TaVO5 (No. 107) by PBE => enthalpy of formation -2.42 eV atom⁻¹
TiCrO3 (R-3) by PBEsol => enthalpy of formation -2.51 eV atom⁻¹
TiMoN2 (P3m1) by PBE => enthalpy of formation -0.76 eV atom⁻¹
GeBi2Te4 (No. 166) by rev-vdW-DF2 => enthalpy of formation -0.02 eV atom⁻¹; vs measured: formation enthalpy -149.8 kJ/mol (powder, 298 K, EMF of concentration cells)
PtCoTaAs3 (Pmc21) by PBE => enthalpy of formation -0.34 eV atom⁻¹
NiCdGa4Bi4 (C222) by vdW-DF-cx (remark: doubtful: it includes the strain energy of another functional's geometry) => enthalpy of formation 0.10 eV atom⁻¹
Al2Ta (No. 191) by SevenNet-l3i5 (machine-learned potential) => enthalpy of formation -0.28 eV atom⁻¹
MgSc2C2 (No. 187) by SCAN (remark: doubtful: it includes the strain energy of another functional's geometry) => enthalpy of formation 0.01 eV atom⁻¹
KBa4Sb3O (I4/mcm) by PBE => enthalpy of formation -1.35 eV atom⁻¹
LaMg2Ge2 (P-3m1) by PET-OMat-S (machine-learned potential) => enthalpy of formation -0.50 eV atom⁻¹
Na4VF7 (No. 1) by PBE+U => enthalpy of formation -2.98 eV atom⁻¹
CuZr (No. 8) by PBE => enthalpy of formation -0.15 eV atom⁻¹
ReRu (No. 166) by PBEsol => enthalpy of formation 0.06 eV atom⁻¹
Co2Si (P63/mmc) by SevenNet-0 (machine-learned potential) => enthalpy of formation -0.42 eV atom⁻¹; vs measured: Co2Si (Co2Si type, orthorhombic, Pnma): formation enthalpy -27.6 kcal/mol
Sr2ZrPbO6 (P4/mmm) by PBE (remark: doubtful: it includes the strain energy of another functional's geometry) => enthalpy of formation -2.42 eV atom⁻¹
CuSnZn2O4 (No. 12) by PBE => enthalpy of formation -1.06 eV atom⁻¹